Simulation summary

DFT-r2SCAN gives Pb2RbPBr2 (P-6m2) (ε_biax = -1% in the (0001) plane) a volume of 32.2 Å³/atom.
DFT-r2SCAN predicts that Cd3SSe2 (R3) (+1% biaxial strain in the (0001) plane) has a strain normal to the (0001) plane of -0.918 %.
MACE-MPA-0+D3(BJ) (machine-learned potential) gives ZrHfS3Se (P3m1) (ε_biax = +3.6% in the (0001) plane) a lowest optical phonon at the zone centre (negative if imaginary) of 21.13 cm⁻¹.
HSE06@PBE gives matlockite-type BaHBr (constrained to the BaFBr lattice) a calculated band gap of 4.25 eV.
DFT (LDA) predicts that Sn3SiC4 (P-43m) (+1.6% biaxial strain in the (001) plane) has a volume of 14.3 Å³/atom.
DFT-PBEsol gives V2NbMoO8 (Cmmm) (-0.8% uniaxial strain along [001]) a volume of 10.5 Å³/atom.
DFT (LDA) predicts that SnPdSb2 (R3m) (constrained to the NiSnSb2 lattice) has a density of states within about 0.2 eV of the Fermi level of 0.470 states/eV per atom and a mean Fermi velocity of 7.211 10⁵ m/s.
HSEsol gives MgZn5Se3Te3 (P3m1) a calculated smallest direct gap of 1.543 eV.
DFT-PBEsol predicts that ZrHfO4 (Cmmm) (+1.6% [001] uniaxial strain, lateral dimensions fixed) (remark: without LO-TO splitting) has a highest zone-center phonon of 768 cm-1.
GFN1-xTB (tight binding) predicts that Al3GaAs4 (Amm2) (ε_biax = +1.2% in the (100) plane) has a lowest optical phonon at the zone centre (negative if imaginary) of 42.40 cm⁻¹.
PBE+D3(BJ) gives SnVS2Se2 (P-3m1) a density of states within about 0.2 eV of the Fermi level of 0.568 states/eV per atom, a spin polarisation near the Fermi level of 67.87 % and a largest spin moment on one atom of 1.286 μB.
DFT-PBEsol predicts that NiPtCoMn (Pmmm) has a volume of 11.9 Å³/atom.
DFT-PBEsol predicts that ZnAg3 (R-3m) has a lowest optical phonon at the zone centre (negative if imaginary) of 53.35 cm⁻¹.
Experimentally, CdTe (F-43m) has an electron mass of 0.0963 m_e (polaron mass, at resonance energy 1.28 meV, cyclotron resonance). revPBE predicts that zinc blende CdTe has an electron effective mass of 0.07 m_e.
HSEsol predicts that HfAl2BaO6 (P4/mmm) has a calculated band gap of 3.39 eV.
PBE+D3(BJ) predicts that rhombohedral Sb2Se3 has an elastic constant C44 of 30.91 GPa.
DFT-r2SCAN predicts that a two-dimensional (2D) nanosheet of MoSTe (uniaxial strain εxx = +1%, x ∥ shortest lattice vector) has an electron effective mass of 0.59 m_e.
DFT-PBE predicts that Sr2BiNbO6 (Pmm2) has an electron effective mass of 1.81 m_e.
MACE-MPA-0 (machine-learned potential) predicts that SnTiSr2O6 (P4/mbm) has an energy relative to the I4/m order of 5.109 meV/atom.
rSCAN predicts that AlGaScInO6 (R3) has an electron effective mass of 0.36 m_e.
PBE+U gives CoCaO3 (Pm-3m) (remark: doubtful) a magnetic moment of 0.52 μB/atom.
DFT-PBEsol gives In6NSb5 (Pm) a mean distance from the N site to its 4 nearest neighbours of 2.307 Å.
DFT (LDA) gives Ga4AsSb3 (Amm2) (remark: doubtful: it includes the strain energy of another functional's geometry) a formation energy of -0.15 eV/atom.
BLYP predicts that YLa3O6 (Pm) (ε_biax = -0.5% in the (001) plane) (remark: doubtful) has an electron effective mass of 1.80 m_e.
bond-order (force field) gives wurtzite GaAs a lowest optical phonon at the zone centre (negative if imaginary) of 93.55 cm⁻¹.
When ZnNaF3 (Pnma) is measured, a = 5.579, b = 7.765, c = 5.409 Å (293 K, diffraction, on the paper's own axes). DFT-r2SCAN predicts that perovskite ZnNaF3 (ε_biax = -3% in the (001) plane) has a lattice constant a of 5.425 Å, a lattice constant b of 7.475 Å, a lattice constant c of 5.512 Å, a density of 4.319 g/cm³, a mean distance to the nearest neighbour of 2.051 Å and a shortest distance from Na to its first shell of neighbours of 2.239 Å.
DFT-PBE predicts that GaAlNSb (Pc) (+1.5% [001] uniaxial strain, lateral dimensions fixed) has a density of states within about 0.4 eV of the Fermi level of 0.106 states/eV per atom, an energy relative to the unstrained cell of 1.946 meV/atom and a uniaxial stress, positive in tension of 2.298 GPa.
SevenNet-l3i5 (machine-learned potential) gives Ti3SrBa2O9 (Cmmm) (uniaxial [100] strain of +1.6%) an energy relative to the unstrained cell of 2.528 meV/atom and a uniaxial stress, positive in tension of 3.926 GPa.
Experiment gives unstrained Sn (I41/amd) a volume of 27.05 Å³/atom (diffraction). GFN1-xTB (tight binding) gives white tin (Sn) (ε_biax = +2% in the (001) plane) a volume of 23.0 Å³/atom.
DFT-PBEsol predicts that Ge3Sb2Se3Te3 (C2/m) has a formation energy of -0.12 eV/atom.
r2SCAN+rVV10 predicts that LuBiAl2O6 (P4/mmm) (remark: doubtful) has a hole mass (harmonic mean over directions) of 1.049 m_e.
DFT-r2SCAN gives BeO (F-43m) (-1.6% biaxial strain in the (111) plane) an energy relative to the unstrained cell of 6.927 meV/atom and a mean in-plane stress, positive in tension of -9.816 GPa.